Simulation summary

[GGA-PBE] LiPbN [P4_2/mmc]: frequency of the lowest Γ-point optical mode (negative values denote imaginary frequencies) = -41.35 1/cm
[GGA-PBEsol] BiSbTe3, isolated sheet, +1.6% in-plane biaxial strain: average nearest-neighbor distance ⟨dNN⟩ = 3.048 angstrom, vertical distance between the top and bottom atoms = 7.300 angstrom, d_min(Bi–first shell) = 3.046 angstrom, longest Bi–neighbour distance in the first coordination sphere = 3.229 angstrom
[GGA-PBEsol] Sn2GeSiO8 [C2], -3% uniaxial strain along [100]: cell length a = 6.804 angstrom, b = 7.028 angstrom, c = 7.710 angstrom, mass density = 4.199 g/cc, average nearest-neighbor distance ⟨dNN⟩ = 1.743 angstrom, d_min(O–first shell) = 1.639 angstrom
[LDA] Sn2PbSi [Pmm2], (001) in-plane biaxial strain of +0.75%: ΔE vs. the undeformed cell = 0.863 meV per atom, average in-plane stress (tensile positive) = 0.594 GPa
[PET-MAD-S 1.6 (machine-learned potential)] Sn4C3Ge [Amm2]: ΔEf = 0.78 eV atom⁻¹
[GGA-PBEsol] Hf3Ni3GeSi2 [P-62m], under an applied pressure of 12 GPa: DOS within ~0.2 eV of EF = 0.442 states/eV per atom
[GGA-PBE] GaAlSbBi [P3m1], (0001) in-plane biaxial strain of -1.5%: frequency of the lowest Γ-point optical mode (negative values denote imaginary frequencies) = 31.58 1/cm
[PBE+D3(BJ)] ZrTiS4 [P-3m1], biaxially strained by +2.4% in the (0001) plane, cell otherwise fixed (remark: without LO-TO splitting): highest optical phonon frequency at Γ = 348 1/cm
[GFN1-xTB (tight binding)] SiGe [P3m1], (0001) in-plane biaxial strain of -0.8%: calculated Eg (direct) = 0.445 eV
[rev-vdW-DF2] FeI2 [P-3m1], -1% uniaxial strain parallel to [11-20]: average volume per atom = 29.8 Å³ per atom
[r²SCAN] BaMnFeO4 [Cmc2_1]: largest local spin magnetic moment μ_spin = 3.890 μB
[r²SCAN] AlB3N4 [P-4m2], (110) in-plane biaxial strain of +3%: cell length a = 2.685 angstrom, c = 7.999 angstrom, mass density = 3.329 g/cc, average nearest-neighbor distance ⟨dNN⟩ = 1.649 angstrom, d_min(Al–first shell) = 1.841 angstrom, longest Al–neighbour distance in the first coordination sphere = 1.841 angstrom
[GGA-PBEsol] ScGaAl2O6 [Cm]: average volume per atom = 9.9 Å³ per atom
[MACE-MPA-0+D3(BJ) (machine-learned potential)] InAlPSb [R3m] (remark: without LO-TO splitting): highest optical phonon frequency at Γ = 428 1/cm
[GGA-PBE] W2MoO9 [P-3m1], +3.6% biaxial strain in the (0001) plane: average volume per atom = 14.4 Å³ per atom
[B3LYP] antifluorite Na2O: calculated E_gap = 3.71 eV
[LDA] KLi2BN2 [I4/mmm], +0.5% biaxial strain in the (110) plane (remark: without LO-TO splitting): highest optical phonon frequency at Γ = 1710 1/cm
[HSE] TaNb2VO10 [P-4], (001) in-plane biaxial strain of -3.6%: calculated E_gap = 3.75 eV
[GGA-PBEsol] NiPd [C2/m]: DOS within ~0.2 eV of EF = 1.588 states/eV per atom, avg. Fermi velocity vF = 2.298 10⁵ m/s, DOS spin polarization near EF = -78.83 %, largest local spin magnetic moment μ_spin = 0.846 μB
[MACE-MPA-0 (machine-learned potential)] Ti4VCN4 [Immm], biaxially strained by +1.6% in the (001) plane, cell otherwise fixed: ΔE vs. the undeformed cell = 9.681 meV per atom, average in-plane stress (tensile positive) = 9.911 GPa
[LDA] WMoS2Se2 [P-6m2]: ΔEf = -0.85 eV atom⁻¹
[HSE06@PBE] carobbiite (KF): calculated Eg (direct) = 8.425 eV [measured: band gap 10.8 eV]
[GGA-PBEsol] PbBrI, sheet: average in-plane Young's modulus Y2D = 14.15 N/m
[r²SCAN+D3(BJ)] InGa3Se4 [P3m1]: direction-averaged hole mass mh (harmonic mean) = 0.298 m_0
[GGA-PBEsol] GeMoCSn [Pmm2]: ΔEf = 0.65 eV atom⁻¹
[LDA] LaFeO3 [Imma]: average volume per atom = 10.8 Å³ per atom [measured: LaFeO3 (Pnma): volume 12.10 Å³/atom (50 K, diffraction)]
[PET-OMat-S (machine-learned potential)] Mn2Co [Fmmm] (remark: without LO-TO splitting): highest optical phonon frequency at Γ = 276 1/cm
[LDA] CeOS [F-43m] (remark: doubtful): direction-averaged optical dielectric constant = 12.15, long-wavelength index of refraction (isotropic average) = 3.486
[GGA-PBE] Fe [I4/mmm], +1% biaxial strain in the (001) plane: strain perpendicular to the (001) plane = -0.789 %
[GGA-PBE] HfTiSi2O8 [Immm]: direction-averaged hole mass mh (harmonic mean) = 1.932 m_0
[GGA-PBEsol] Pt3Pd2Ni2 [R3m]: net spin moment = 0.39 μ_B/atom
[GGA-PBEsol] Hf2ZrNbO8 [C222]: average volume per atom = 13.7 Å³ per atom